Computed values

Compound; Space group; System; Method; Remark; Result; measured
orthorhombic Na2LiF3 (sodium lithium fluoride); #71; -; DFT-r2SCAN; doubtful: it includes the strain energy of another functional's geometry; energy of mixing ΔE_mix (reference states: LiF and NaF, both in space group Fm-3m) 46.19 meV/atom; -
ZnTe; F-43m; at 2 GPa; GLLB-SC; -; CBM effective mass 0.11 m₀; ZnTe (F-43m) at ambient pressure: electron mass 0.116 m_e (magneto-optical)
3C-silicon carbide; #216; -1.6% strain applied along the [110] axis; GFN1-xTB (tight binding); -; average volume per atom 11.2 Å3/atom; unstrained SiC (F-43m): volume 10.35 Å³/atom (diffraction)
palladinite (palladium oxide); -; pressure: 15 GPa; RPBE; -; lowest Γ-point phonon frequency excluding acoustic modes (imaginary reported as negative) 151.1 cm^-1; -
AlTi2C MAX phase; #194; -; DFT-PBEsol; -; N(E) within ~0.2 eV of E_F 0.336 states/eV per atom; -
ferroelectric LiNbO3; R3c; at 16 GPa; PET-OMAD-S (machine-learned potential); -; "arithmetic mean of the Voigt and Reuss shear moduli 82.43 GPa; Young's modulus (Voigt–Reuss–Hill average) 212.8 GPa; elastic stiffness constant C11 275.2 GPa; elastic stiffness constant C12 116.2 GPa; elastic stiffness constant C13 117.3 GPa; elastic stiffness constant C33 270.8 GPa"; "LiNbO3 (R3c) at ambient pressure: shear modulus 68 GPa, Young's modulus 170 GPa, C11 201.25 GPa (single crystal, constant electric field, Brillouin scattering), C12 55 GPa (single crystal, 298 K), C13 75 GPa (single crystal); LiNbO3 (trigonal, R3c) at ambient pressure: C33 245 GPa (single crystal, 298 K)"
tetragonal Na2HgSe2 (sodium mercury selenide); #139; -; DFT-r2SCAN; -; "volumetric mass density 4.568 g/cc; mean distance to the closest neighbouring atom 2.667 Å; cell parameter a 4.238 Å; c-axis length 16.37 Å; average distance from the Se site to its first coordination shell 2.438 Å"; -
rhombohedral TiTaC (titanium tantalum carbide); #160; -; DFT-PBEsol; without LO-TO splitting; highest optical phonon frequency at Γ 691 cm^-1; -
InAlN2; P3m1; -; DFT-HSE06; -; calculated E_g^dir 2.114 eV; Al0.5In0.5N (alloy, wurtzite, P63mc): optical gap 2.56 eV (film, sputtered on sapphire, degenerate n-type 10^20-10^21 cm-3, Burstein-Moss shifted)
Ti2CGe MAX phase; P63/mmc; -; DFT-r2SCAN; -; average volume per atom 13.3 Å3/atom; -
B1 magnesium selenide; -; -1.5% strain applied along the [110] axis; HSE06@PBE; -; calculated band gap E_g 2.65 eV; unstrained MgSe (zinc blende, F-43m): band gap 4.05 eV (300 K)
ferroselite (iron diselenide); -; +1% strain applied along the [001] axis; DFT (LDA); -; average volume per atom 15.6 Å3/atom; unstrained FeSe2 (Pnnm): volume 16.51 Å³/atom (148 K, diffraction)